Simulation summary

SiSn (space group I-4), -0.8% biaxial strain in the (001) plane; GW (G0W0 from HSE06); theoretical band gap E_g 0.9 eV
rhombohedral Al4NiSn2Y (space group R-3m); mBEEF; average DOS within approximately ±0.2 eV of the Fermi level 0.205 states/eV per atom
La5AgSe8 (space group I-4); PBEsol; E_form -1.8 eV atom⁻¹
hexagonal Ag3InSn2 (space group P6/mmm); MACE-MPA-0 (machine-learned potential); frequency of the lowest Γ-point optical mode (negative values denote imaginary frequencies) -27.39 1/cm
tetragonal Ba2FeO6Sc (space group P4/mmm), parallel spin alignment; rVV10; magnetization M 0.3 Bohr magnetons per atom
2H-LiS2Ta (space group P6_3/mmc); PBEsol; frequency of the lowest Γ-point optical mode (negative values denote imaginary frequencies) 47.55 1/cm
Zr2Ti2S7Se (space group Cm); MACE-MPA-0 (machine-learned potential) (remark: without LO-TO splitting); top zone-centre optical mode 332 1/cm
orthorhombic NbNiSi3 (space group Cmmm), under uniaxial strain of -1.6% in the [001] direction; HISS; theoretical band gap E_g 0.0 eV
rhombohedral Al3Rh3Si (space group R-3m); PET-OMat-S (machine-learned potential) (remark: without LO-TO splitting); top zone-centre optical mode 372 1/cm
tetragonal AlBiHfPt2Zr (space group I-4); mBJ; theoretical E_g^dir 1.010 eV
monoclinic C4Si4SnV (space group Cm); rMS-RPBEl; magnetization M 0.1 Bohr magnetons per atom
monoclinic Ag2Ga2STe3 (space group Pm), P1 atomic arrangement with 50% mixed pairs; TASK; average DOS within approximately ±0.4 eV of the Fermi level 0.162 states/eV per atom
C8H8OS2 (space group P-1), +1% biaxial strain in the (001) plane; r2SCAN+D3(BJ)-ATM; volume per atom 11 Å³ per atom [experiment: unstrained C8H8OS2 (P-1): volume 10.56 Å³/atom (123 K, diffraction)]
rhombohedral CaO8Rb2Se2 (space group R-3m), -1.5% (0001) biaxial strain; r2SCAN; total energy per atom referenced to zero strain 2.621 meV per atom; average in-plane stress (tensile positive) -1.546 GPa
In7Ge5 (space group Pmm2); vdW-DF3-opt1; average DOS within approximately ±0.4 eV of the Fermi level 0.430 states/eV per atom
tetragonal AgCo6Ni (space group P4/mmm), at p = 6 GPa; r2SCAN; theoretical band gap E_g 0.0 eV
Sr4PdCuZn2 (space group P-6m2), on the lattice of Ba4PdCuZn2; rVV10; average distance from each atom to its closest neighbor 2.980 Å; average distance from the Sr site to its 6 nearest neighbors 3.328 Å
monoclinic CGa2Mn2Y2 (space group C2/m); BEEF-vdW (remark: doubtful: it includes the strain energy of another functional's geometry); E_form -0.4 eV atom⁻¹
SbP (space group C2/m); r2SCAN; theoretical band gap E_g 0.0 eV
monoclinic Al2In2Se3Te (space group Pm); rev-vdW-DF2; volume per atom 29 Å³ per atom
monoclinic C8Hf2Ta3W3 (space group P2/m); r2SCAN; volume per atom 11 Å³ per atom
Cs2NaYbCl6 (space group Fm-3m), -2.4% biaxial strain in the (001) plane; PBEsol (remark: 4f levels left out); total energy per atom referenced to zero strain 6.450 meV per atom; average in-plane stress (tensile positive) -1.442 GPa
monoclinic Cd3Se2Sn2Te3 (space group C2/m); PBEsol; lattice constant a 13.98 Å; b-axis length 4.270 Å; c 10.34 Å; mass density 6.944 g/cc; average distance from each atom to its closest neighbor 2.870 Å; conventional-cell β 120.2 °
tetragonal AlAuHg2S4 (space group I-42m); PET-OMat-S (machine-learned potential); volume per atom 24 Å³ per atom
HfTi2Ga4 (space group Immm), at 8 GPa; vdW-DF; average DOS within approximately ±0.2 eV of the Fermi level 0.444 states/eV per atom
Ni12AlP3 (space group P4/mmm); r2SCAN+rVV10; average DOS within approximately ±0.4 eV of the Fermi level 0.735 states/eV per atom
La2RhPt3Sn4 (space group P-4m2); r2SCAN; volume per atom 23 Å³ per atom
triclinic Al3AsB3N3P2 (space group P1); PET-OMat-S (machine-learned potential); volume per atom 12 Å³ per atom
rhombohedral Ge4IrRu3 (space group R3); PBEsol; mass density 11.42 g/cc; average distance from each atom to its closest neighbor 2.446 Å; lattice constant a 6.855 Å; c 8.427 Å; average distance from the Ir site to its 13 nearest neighbors 2.781 Å
monoclinic C14H10N4S4 (space group C2/m), under uniaxial strain of -3.6% in the [001] direction; HISS; theoretical band gap E_g 0.0 eV
tetragonal Ag3In2Sn2 (space group I4mm), +2% biaxial strain parallel to (001), zero out-of-plane strain; SCAN; average DOS within approximately ±0.2 eV of the Fermi level 0.308 states/eV per atom
tetragonal NpSi3 (space group P4/mmm), +1.6% (001) biaxial strain; HSE06; magnetization M 0.0 Bohr magnetons per atom